DFT results

monoclinic ordered Cd0.75Hg0.25SnS (space group Cm, #8) by r2SCAN (remark: doubtful: the cells may differ in a second way, such as a distortion that only some of them made, so their differences needn't come from the stated change) => density of states within about 0.4 eV of the Fermi level 0.196 states/eV per atom
orthorhombic W5Ta (space group Cmmm, #65), uniaxially strained by -3.6% along [001] by EAM (force field) => lowest optical phonon at the zone centre (negative if imaginary) 123.6 cm⁻¹
rhombohedral HfBaF6 (space group R-3m, #166) by RPA@r²SCAN => formation energy -4.05 eV/atom
cubic FeRuZrSi (space group F-43m, #216) by SevenNet-0 (machine-learned potential) => formation energy -0.55 eV/atom
tetragonal ordered CuIn0.5Ga0.5Te2 (space group I-4, #82) by PBE0 => calculated smallest direct gap 1.730 eV; vs experiment: CuIn0.5Ga0.5Te2 (alloy, I-42d): band gap 1.27 eV (film, optical absorption)
tetragonal ScCaBa2Sb2 (space group P-4m2, #115) by HSE06 => formation energy -0.86 eV/atom
orthorhombic Co2N (space group Pnnm, #58), (001) plane strained biaxially by +0.8% by LDA (VWN) => calculated band gap 0.00 eV
trigonal ZnI2 (space group P-3m1, #164) by LDA => formation energy -0.80 eV/atom; vs experiment: formation enthalpy -0.719 eV/atom (CdI2 type)
tetragonal Al5Ni4Pt (space group P4/mmm, #123) by r2SCAN => volume 12.3 Å³/atom
TiBr2Cl (space group P1) by rVV10 => lowest optical phonon at the zone centre (negative if imaginary) 62.84 cm⁻¹
rhombohedral ordered CdS0.5Te0.5 (space group R-3m, #166), pressure: 2 GPa by rVV10 (remark: without LO-TO splitting) => highest zone-center phonon frequency 191 cm-1
rhombohedral AlBiF6 (space group R-3, #148), using the BiGaF6 cell parameters by optB88-vdW => calculated band gap 5.43 eV